First-principles data

Within r2SCAN, BaY2Si2O7F2 (P-1, triclinic) is found to have an electron effective mass m* along a direction tilted 24° from the reciprocal axis b* of 0.67 m_0, an effective electron mass at 25° to the a direction of 1.2 m_0 and an effective mass of electrons at an angle of 7° to the normal of the ab plane of 3.0 m_0.

Li2NiSn3O8 (R-3m) was studied in r2SCAN+U shifted to the HSE06 gap, where its optical absorption edge at 1 μm⁻¹ (direct transitions only) equals 4.76 eV, its calculated E_onset − Eg equals 1.21 eV, its optical absorption edge at 10 μm⁻¹ (direct transitions only) equals 5.23 eV, its α at 589 nm (direct transitions only) equals 0.00 per μm and its ideal solar conversion efficiency of a 0.5 micron thick PV cell without phonon-assisted absorption equals 0.0 %.

Within r2SCAN, Hf2RhPt5 (Pbam, orthorhombic) is found to have a shortest Hf–Rh bond length of 2.78 Å, a shortest Hf–Pt bond length of 2.79 Å and a minimum Pt–Pt interatomic distance of 2.81 Å.

Within HSE06, Ca2SnSe4 (Pbam, orthorhombic) is found to have a calculated smallest direct band-gap energy Eg,dir of 0.91 eV, a calculated Eg (with SOC) of 0.78 eV and a calculated SOC-corrected minimum direct gap of 0.89 eV.

La3Rh3Ga2 (Cmcm, orthorhombic) was studied in r2SCAN, where its La 5d contribution to N(EF) in states per eV per La atom equals 0.52, its La 4f contribution to N(EF) in states per eV per La atom equals 0.063, its Rh 4d contribution to N(EF) in states per eV per Rh atom equals 0.28, its Ga 4s contribution to N(EF) in states per eV per Ga atom equals 0.042 and its Ga 4p contribution to N(EF) in states per eV per Ga atom equals 0.28.

MoCo2 (Cmcm, orthorhombic) was studied in r2SCAN, where its DOS at the Fermi level equals 0.55 per eV per atom.

Measurements on NiTe (P63/mmc) find a volume of 18.15 Å³/atom (diffraction). Within r2SCAN, nickel(II) telluride (NiTe) (R3m, rhombohedral) is found to have a volume per atom of 19.1 Å3/atom.

Within r2SCAN, Fe2Co5Si (Pbam, orthorhombic) is found to have a mean Fe Bader volume of 10.2 Å3, a mean Co Bader volume of 11.2 Å3 and a mean Si Bader volume of 11.4 Å3.

In experiments on SrCuO2 (Cmcm), the density is 5.32 g/cm³ (single crystal, X-ray density). Within r2SCAN, infinite-layer SrCuO2 (P4/mmm) is found to have a shear elastic modulus of 74.1 GPa, a Young's modulus of elasticity of 185 GPa, a Poisson ratio of 0.25, a D_calc of 5.78 g cm⁻³, a bulk modulus of 118 GPa and a universal anisotropy index A^U of 0.61.

Within r2SCAN+rVV10, C10H8O4 (P-1, triclinic) is found to have a me* at 20° from c of 1.5 m_0, a me* (5° from [110]) of 2.9 m_0 and a me* (24° from [1−10]) of 4.1 m_0.

BaSr4Au2O8 (I4/mmm) was studied in r2SCAN, where its barium 5p occupation number per atom equals 5.8, its barium 5p band centre (filled states only, valence band top at zero) equals -11.13 eV, its gold 5d occupation number per atom equals 8.8, its gold 5d band centre (filled states only, valence band top at zero) equals -4.13 eV, its oxygen 2p occupation number per atom equals 5.2 and its oxygen 2p band centre (filled states only, valence band top at zero) equals -2.00 eV.

Within r2SCAN, Sc5Zn2Sb (I4/mcm, tetragonal) is found to have a total magnetic moment per atom of 0.00 μ_B/atom.

BaAgMnCl6 (P-31c, trigonal) was studied in r2SCAN+U+rVV10, where its ρ × λ (worst axis) equals 111 ×10⁻¹⁶ Ω m² and its current spin polarisation P equals 100 %.

Ba2Pa2O7 (Imma, orthorhombic) was studied in r2SCAN, where its mean Ba Bader volume equals 25.1 Å3, its mean Pa Bader volume equals 16.0 Å3 and its mean O Bader volume equals 16.2 Å3.

Within r2SCAN+rVV10 shifted to the HSE06 gap, AgGaTeS (Cc, monoclinic) is found to have a RI at 589 nm (close to the ab-plane normal) of 3.10, a n(589 nm) at 6° from the a axis of 3.21 and a b-axis refractive index at 589 nm of 3.22.

Within r2SCAN, BaZr2N3 (Immm) is found to have a DOS at the Fermi level of 0.28 per eV per atom.